Benchmark for C20H20S4Sn (I-4)

Volume
- calculated, r²SCAN+rVV10: 11.01 Å³/atom
- experiment: 11.41 Å³/atom (100 K, diffraction)